Simulation summary

compound & space group & case & theory & remark & ionization potential [eV] & measured \\
\hline
rhombohedral Li$_4$BaAs$_2$(11-20) & R-3m, no. 166 & slab thickness = 11.1 Å & r2SCAN & - & 3.72 & - \\
monoclinic Cd$_2$HgSeTe$_2$(010) & Cm, no. 8 & slab thickness = 4.5 Å & LDA & - & 5.55 & - \\
rhombohedral Ca$_4$N$_2$ClI(11-20) & R-3m, no. 166 & slab thickness = 9.2 Å & r2SCAN & - & 3.32 & - \\
tetragonal RbMgSb(100) & P4/nmm, no. 129 & slab thickness = 12.1 Å & HSE06 & - & 3.77 & - \\
AuGaTe2 & Ibam & sheet, 2 layers & SCAN & - & 5.21 & - \\
monoclinic Sr$_2$Ag$_2$ZrS$_5$(010) & C2/m, no. 12 & slab thickness = 3.9 Å & r2SCAN & - & 6.12 & - \\
AuAsTe & Cm & (010) surface, 6.0 Å film & mBEEF & - & 5.11 & - \\
rhombohedral MgHgI$_2$(11-20) & R-3m, no. 166 & slab thickness = 6.1 Å & HSE06 & - & 6.37 & - \\
SnSe5 & C2/m & sheet, 1 layer & rVV10 & - & 6.01 & - \\
monoclinic Ga$_2$Ge$_2$O$_7$(010) & P2$_1$/c, no. 14 & slab thickness = 9.7 Å & r2SCAN & - & 8.14 & - \\
RuNaRb$_2$F$_6$ & Fm$\bar{3}$m, no. 225 & (110) facet, 6.0 Å thick & r2SCAN & - & 4.23 & - \\
tetragonal Al$_2$BAs$_3$(100) & I-4m2, no. 119 & slab thickness = 9.4 Å & HSE06 & - & 5.09 & - \\
orthorhombic SrScCuSeTe$_2$(110) & Cmcm, no. 63 & slab thickness = 7.9 Å & HSE06 & - & 5.24 & - \\
trigonal RbCdIrCl$_6$(11-20) & P312, no. 149 & slab thickness = 6.5 Å & PBEsol & - & 6.13 & - \\
Ge$_2$Bi$_2$Se$_5$ & - & sheet & TASK & - & 5.52 & - \\
Th$_2$S$_2$SeH$_2$ & - & point defect Ce$_{\mathrm{Th}}$ in a sheet, 25% Ce doping & r2SCAN & doubtful & 7.53 & - \\
Cs4RuO4 & I4/m & (100) surface, 17.0 Å film & r2SCAN & not the ground state & 1.53 & - \\
monoclinic Ag$_2$CdSiS$_3$Te(010) & Cm, no. 8 & slab thickness = 7.9 Å & HSE06 & - & 6.40 & - \\
monoclinic InGa$_3$N$_3$As(010) & Cm, no. 8 & slab thickness = 5.2 Å & HSE06 & - & 5.71 & - \\
hexagonal PbZnSe$_2$ & P6$_3$mc, no. 186 & sheet, 1L & HSE06 & doubtful & 3.32 & - \\
LaVO4 & I41/a & (001) surface, 5.9 Å film & r2SCAN+SOC & - & 7.12 & - \\
tetragonal Rb$_2$PdH$_2$(001) & I4/mmm, no. 139 & slab thickness = 19.0 Å & PBEsol & - & 1.96 & - \\
monoclinic Ag$_2$HgSiSe$_3$Te(010) & Cm, no. 8 & slab thickness = 12.5 Å & HISS+SOC & - & 6.35 & - \\
GeSiN2O & Cc & (010) surface, 5.6 Å film & LDA & - & 6.63 & - \\
trigonal Na$_2$Nb$_2$Se$_3$S(11-20) & P3m1, no. 156 & slab thickness = 5.2 Å & HISS & - & 4.79 & - \\
monoclinic SrTiO$_3$(010) & P2$_1$/m, no. 11 & slab thickness = 7.7 Å & r2SCAN & - & 5.55 & SrTiO3 (cubic perovskite, Pm-3m): ionisation energy = 7.5 eV ((001) face, photoelectron spectroscopy) \\
CsCaSbBr6 & P312 & (11-20) surface, 11.0 Å film & HISS & - & 7.41 & - \\
rhombohedral CsO$_3$Br(11-20) & R3m, no. 160 & slab thickness = 12.9 Å & HISS+SOC & - & 7.95 & - \\
monoclinic LiLa$_2$NbO$_6$(010) & P2$_1$/c, no. 14 & slab thickness = 5.8 Å & PBEsol & - & 5.21 & - \\
La3NPSb & P21/m & (001) surface, 9.2 Å film & HSE06 & - & 2.98 & - \\
trigonal BaSrPd$_2$P$_2$(11-20) & P-3m1, no. 164 & slab thickness = 8.3 Å & HISS & - & 3.55 & - \\
orthorhombic ZrP$_2$O$_7$(001) & Pnnm, no. 58 & slab thickness = 10.9 Å & TASK & - & 8.54 & - \\